HfTa2Si6 in C222, orthorhombic, (0 0 1)-oriented surface, 19.9-Å-thick slab | DFT-PBE | near-Fermi-level density of states (DOS, window half-width ≈ 0.2 eV) 0.391 states/eV per atom
thortveitite-type Y2Si2O7 | DFT-PBEsol | minimum atomic pair distance r_min 1.633 angstrom
LaSi2TaO8 in I-4m2, tetragonal, (1 0 0)-oriented surface, 3.4-Å-thick slab | SevenNet-0+D3(BJ) (machine-learned potential) | surface energy γ 0.93 J m⁻²
HfZr3Ti2N6 in Amm2 | DFT-PBE | near-Fermi-level density of states (DOS, window half-width ≈ 0.4 eV) 0.375 states/eV per atom
cubic Laves phase ZrMn2, neutral missing Mn atom, Zr-rich limit, 24-atom supercell | DFT-PBEsol | formation energy E_f 2.46 eV
Sn2GeSiO8 in Cmm2, orthorhombic, neutral missing O atom (site 4 of 4), 24-atom supercell, referenced to the pure elements | SCAN (remark: doubtful: it includes the strain energy of another functional's geometry) | formation energy E_f 4.74 eV
CoPtSi2 in Pmn2_1, orthorhombic, neutral interstitial H, 32-atom supercell, referenced to the pure elements | DFT-PBE (remark: doubtful: it includes the strain energy of another functional's geometry) | formation energy E_f 0.65 eV
Be2GaTi3 in P-3m1, trigonal | DFT-PBE | near-Fermi-level density of states (DOS, window half-width ≈ 0.2 eV) 0.761 states/eV per atom
SnSi4C5 in P3m1, trigonal, B substituting for Si (site 3 of 4), 1 of 12 replaced | DFT-PBEsol | calculated largest energy gap near the Fermi level 1.093 eV | calculated energy gap between occupied and unoccupied states 0.000 eV
MoSiC2 in P-4m2, tetragonal, B substituting for C, x_B = 25% | DFT-r2SCAN | c 4.759 angstrom | ⟨d⟩ from the doped site to its 4 NNs 2.095 angstrom | change in average atomic volume 3.711 %
RbKRe4As4 in C2/m, (010) surface, 4.0 Å film | DFT (LDA) | mean NN distance 2.623 angstrom | z_max − z_min of the slab's atomic positions 3.242 angstrom | minimum atomic pair distance r_min 2.377 angstrom
Al2O3 in R-3, rhombohedral, neutral missing Al atom (site 2 of 3), 40-atom supercell | DFT (LDA) | calculated largest energy gap near the Fermi level 5.869 eV | calculated energy gap between occupied and unoccupied states 0.000 eV [observed: undoped Al2O3 (R-3c): band gap 9.0 eV]